Computed values

[DFT (PBE)] (001) indium niobate surface (P2/c, monoclinic), 10.4 Å thick film: average nearest-neighbor distance = 1.946 Å, distance between the top and bottom atomic planes of the slab = 9.542 Å, closest atom–atom distance = 1.815 Å
[DFT (PBEsol)] Fe2 Ni1 Pt1 (Pmmm, orthorhombic) (remark: without LO-TO splitting): highest phonon wavenumber at q = 0 (without LO–TO splitting) = 259 cm-1
[DFT (PBEsol)] (101) cupric oxide surface (P4_2/mmc, tetragonal), 7.6 Å thick film: calculated energy band gap = 0.00 eV
[DFT (PBEsol)] rutile-type cobalt(II) fluoride (remark: doubtful): length of lattice vector c = 3.167 Å; vs experiment: a = 4.695, c = 3.179 Å (rutile)
[DFT (PBE)] RuCo5 (P2/m), (001) surface, 12.4 Å film: density of states N(E) averaged over approximately EF ± 0.2 eV = 1.055 states/eV per atom, spin polarisation of the electronic states near the Fermi level = -41.25 %, maximum atom-resolved spin moment = 1.931 Bohr magnetons
[PBE+D3(BJ)] S4 Sn1 Ti1 (C2/m, monoclinic), sheet, 2L (remark: doubtful): density of states N(E) averaged over approximately EF ± 0.2 eV = 0.134 states/eV per atom
[DFT (PBE)] silver chromium diselenide (R3m, rhombohedral), Co at the Ag position, +1% biaxial strain in the (0001) plane, 1/7 doping: lattice constant a = 3.792 Å, length of lattice vector c = 20.59 Å, average of the 5 shortest interatomic distances from the doping site = 2.537 Å, volumetric strain based on volume per atom = -1.517 %
[rev-vdW-DF2] ordered W0.5Mo0.5Te2 (P-3m1, trigonal), Bi at the Mo position, 1 out of 6: lattice constant a = 3.595 Å, average of the 6 shortest interatomic distances from the doping site = 3.038 Å, volumetric strain based on volume per atom = 3.056 %
[SevenNet-l3i5 (machine-learned potential)] inverse spinel MgGa2O4 (Imma), neutral O vacancy (next to 3 Ga and 1 Mg), 28-atom cell, from the pure elements: formation enthalpy = 5.12 eV
[PBE+D3(BJ)] Hf3SeS5 (P31m): density = 6.452 g/cm³, average nearest-neighbor distance = 2.551 Å, lattice constant a = 6.276 Å, length of lattice vector c = 5.846 Å, average nearest-neighbor distance around Se (CN = 3) = 2.668 Å, average nearest-neighbor distance around S (CN = 3) = 2.541 Å
[DFT (PBEsol)] (001) Al1 N3 Sc2 surface (Immm, orthorhombic), 18.3 Å thick film: average nearest-neighbor distance = 2.095 Å, distance between the top and bottom atomic planes of the slab = 16.57 Å, closest atom–atom distance = 1.966 Å
[DFT (PBEsol)] CoFe (Cmmm), (100) surface, 9.7 Å film: average nearest-neighbor distance = 2.377 Å, distance between the top and bottom atomic planes of the slab = 8.329 Å, closest atom–atom distance = 2.341 Å
[DFT (PBE)] ordered Hf0.5Zr0.5GeO4 (I-4, tetragonal), neutral vacant Ge site (site 1 of 2), cell size N_atoms = 24: net spin magnetisation per cell = 4 Bohr magnetons
[DFT-LDA] ordered W0.75Mo0.25S2 (Cm, monoclinic), sheet, 2L: calculated direct band gap = 1.654 eV; vs experiment: W0.75Mo0.25S2 (alloy, P63/mmc): optical gap = 1.9 eV (1 layer, reflectance contrast at room temperature)
[DFT-LDA] NiClBr (R3m), sheet, 1 layer: maximum atom-resolved spin moment = 1.318 Bohr magnetons
[HSE06@PBE] 2H-tungsten ditelluride (P6_3/mmc, hexagonal), sheet, 2L: valence band maximum below the vacuum level = 4.77 eV
[rSCAN] pyrite cobalt disulfide: density of states N(E) averaged over approximately EF ± 0.4 eV = 0.328 states/eV per atom, spin polarisation of the electronic states near the Fermi level = 91.99 %, maximum atom-resolved spin moment = 0.944 Bohr magnetons; vs experiment: ordered moment = 0.882 μB (pyrite type, single crystal, for Co, 20 K, unpolarised neutron diffraction)
[DFT (PBEsol)] CoPtNi2Si4 (P21/m), (100) surface, 7.7 Å film: surface energy σ = 1.90 J m⁻²
[DFT (PBEsol)] Nb1 S4 W1, Sc at the Nb position in a sheet, 1 out of 6: substitution energy E_sub = 0.42 eV
[DFT (PBEsol)] (11-20) copper indium oxide surface (R3m, rhombohedral), 6.9 Å thick film: average nearest-neighbor distance = 1.947 Å, distance between the top and bottom atomic planes of the slab = 5.266 Å, closest atom–atom distance = 1.802 Å
[PET-MAD-S 1.6 (machine-learned potential)] Bi1 In4 P3 (I4mm, tetragonal): mean atomic volume = 25.5 Å³/atom
[DFT (PBEsol)] Co1 O2 Sn1 (R-3m, rhombohedral), In at the Sn position, 1 out of 7 (remark: doubtful): density of states N(E) averaged over approximately EF ± 0.4 eV = 0.275 states/eV per atom
[DFT (PBEsol)] hcp Re (P63/mmc), (11-20) surface, 6.9 Å film: surface energy σ = 3.61 J m⁻²
[rev-vdW-DF2] Rb2PdTe2 (Immm), (100) surface, 4.0 Å film (remark: doubtful: it includes the strain energy of another functional's geometry): surface energy σ = 0.49 J m⁻²
[HSEsol] (11-20) h-tungsten trioxide surface (P6/mmm, hexagonal), 12.3 Å thick film: EA = 6.32 eV; vs experiment: WO3 (P21/c): electron affinity = 6.4 eV
[DFT (PBE)] PtSi4 (P4/nbm): formation energy from the elements = -0.11 eV atom⁻¹
[DFT (PBEsol)] ordered Mg0.5Cd0.5Se (R3m, rhombohedral): formation energy from the elements = -0.88 eV atom⁻¹
[r2SCAN+D3(BJ)] 1T'-tantalum ditelluride: density of states N(E) averaged over approximately EF ± 0.2 eV = 0.363 states/eV per atom
[DFT (PBE)] (10-10) Fe1 S2 Ti1 surface (P-3m1, trigonal), 5.8 Å thick film: work function φ = 4.47 eV
[DFT (PBEsol)] In3P2As (I-4m2): formation energy from the elements = -0.21 eV atom⁻¹
[DFT (PBE)] (100) Sc1 Si4 Zr3 surface (Imm2, orthorhombic), 3.8 Å thick film: density of states N(E) averaged over approximately EF ± 0.2 eV = 0.993 states/eV per atom
[DFT (PBEsol)] W3Ge2Si4 (C2/m), (001) surface, 9.0 Å film: density of states N(E) averaged over approximately EF ± 0.2 eV = 0.526 states/eV per atom